First-principles data

At the r2SCAN+D3(BJ) level, ordered GaTe0.5Se0.5 (P-6m2) (P-6m2 chemical order, 0% hetero-pairs) shows a calculated E_g of 0.82 eV. When GaTe0.5Se0.5 (alloy, monoclinic, C2/m) is measured, the band gap is 1.8 eV (nanostructure, photoluminescence). According to MACE-MPA-0 (machine-learned potential), ScGeNO2 (I212121) (remark: without LO-TO splitting) has a highest phonon wavenumber at q = 0 (without LO–TO splitting) of 787 1/cm. According to mTASK, Mg6GeO8 (Fm-3m) (ε_biax = +1.6% in the (001) plane, all other strains zero) has a calculated E_g of 6.77 eV. At the DFT-PBEsol level, TiW3Si2C6 (P3m1) (remark: doubtful: the average over energy may be far from the value at the Fermi level itself, and can even change the other way) shows a density of states within about 0.4 eV of the Fermi energy of 0.378 states/eV per atom. According to rev-vdW-DF2, W2VSnSe8 (P3m1) has an E_f of -0.32 eV per atom. At the DFT-r2SCAN level, V6MoRu (P4/mmm) shows a lattice parameter a of 4.234 Å, a cell length c of 6.022 Å, a theoretical density of 7.732 g/cm³ and a mean NN distance of 2.593 Å. At the HSEsol level, ScTiPd6 (P4/mmm) (+2% biaxial strain parallel to (001)) (remark: doubtful) shows a density of states within about 0.2 eV of the Fermi energy of 0.206 states/eV per atom. According to r2SCAN+rVV10, a two-dimensional (2D) nanosheet of NbMoS4 (strained +1% along both in-plane axes) has a density of states within about 0.2 eV of the Fermi energy of 0.419 states/eV per atom. According to rVV10, C26H10F2N4S2 (P-1) (at 2 GPa) has an electron effective mass of 0.94 m_e. According to DFT-r2SCAN, SrHfO3 (P63/mmc) has a mean atomic volume of 14.4 Å^3/atom. According to DFT-PBEsol, Pb2Mg4SSe5 (P3m1) has a mean atomic volume of 28.8 Å^3/atom. According to MACE-MPA-0 (machine-learned potential), ordered Cd0.2Hg0.2Zn0.6S (R3m) has a mean atomic volume of 22.7 Å^3/atom. According to LAK, Sc2Se (P-3m1) has a density of states within about 0.2 eV of the Fermi energy of 0.910 states/eV per atom. At the DFT-HSE06 level, AgBiTe (C2/c) shows a calculated E_g (direct) of 0.714 eV. According to G0W0+BSE, La2TaNbO8 (P2) (+2.25% shear strain between [100] and [010]) (remark: doubtful) has a lowest direct exciton binding energy of 0.941 eV and an index of refraction at 589 nm (excitons included) of 2.170. At the DFT-r2SCAN level, CoPtSi4 (P4/mmm) shows a theoretical density of 7.199 g/cm³, a mean NN distance of 2.343 Å, a lattice parameter a of 3.821 Å, a cell length c of 5.789 Å and a ⟨d⟩ from the Pt site to its 8 NNs of 2.484 Å. According to MACE-MPA-0 (machine-learned potential), Ti3FeAl4 (P4/mmm) has a G_H of 71.83 GPa, a VRH-averaged elastic modulus E of 182.3 GPa, a C11 of 218.9 GPa, a C12 of 77.77 GPa, a C13 of 110.7 GPa and a C33 of 154.2 GPa. At the CAM-B3LYP level, Ag3TeO3F3 (R3) (remark: doubtful: it relaxed to a cell whose proportions differ from the given one's by over 8%) shows a calculated E_g (direct) of 4.868 eV. According to TASK, MgCd2SSe2 (Cm) has an electron effective mass of 0.23 m_e. According to DFT-HSE06, Ti3VMo4Pd4 (I4mm) has a density of states within about 0.4 eV of the Fermi energy of 0.474 states/eV per atom. At the DFT-HSE06 level, FeNb2Se6 (C2/m) shows a calculated E_g of 0.00 eV. At the DFT-r2SCAN level, Mg8Pd2Ag4SnSi (C2/m) (at 3 GPa) shows a density of states within about 0.4 eV of the Fermi energy of 0.264 states/eV per atom. According to DFT-r2SCAN, Ti4WMn5 (P4/mmm) (remark: doubtful) has a magnetic moment per atom of 0.25 μ_B/atom. According to DFT-HSE06, wurtzite BeO ([11-20]–[1-100] shear strain: +1.8%) has a calculated E_g of 9.62 eV. Experiment gives unstrained BeO (wurtzite, P63mc) a band gap of 10.6 eV. According to revM06, Al3BNP3 (Cm) (ε_biax = +2% in the (010) plane, all other strains zero) has a threshold energy for strong absorption (10 per micrometer) of 4.305 eV, a reflectance at 589 nm of 21.17 %, a 589 nm refractive index of 2.705, a 589 nm extinction coefficient of 0.001, a 193 nm refractive index of 3.616 and a 193 nm extinction coefficient of 1.775. According to DFT-PBEsol, In2AlN3 (Cm) has a mean atomic volume of 13.7 Å^3/atom. According to SCAN, Si13C (Imm2) (remark: doubtful: it includes the strain energy of another functional's geometry) has an E_f of 0.09 eV per atom. At the DFT (LDA) level, rhombohedral Hg shows a mean atomic volume of 24.2 Å^3/atom. Experiment gives it a volume of 23.35 Å³/atom (diffraction). At the DFT (LDA) level, TiNbZn4 (F-43m) (remark: doubtful: it includes the strain energy of another functional's geometry) shows an E_f of -0.17 eV per atom. According to DFT-HSE06, tetragonal MoO2 (+1.5% biaxial strain parallel to (110)) has a density of states within about 0.2 eV of the Fermi energy of 0.083 states/eV per atom, a DOS spin polarization near E_F of 100 % and a largest local spin magnetic moment μ_spin of 1.439 Bohr magnetons. At the DFT-r2SCAN level, Ge3SSe5 (P31m) (remark: doubtful: it includes the strain energy of another functional's geometry) shows an E_f of -0.18 eV per atom. According to HSE06+D3, CO2-III (Cmce) (at 6 GPa) (remark: doubtful: two programs disagree under rVV10) has a calculated E_g of 8.40 eV.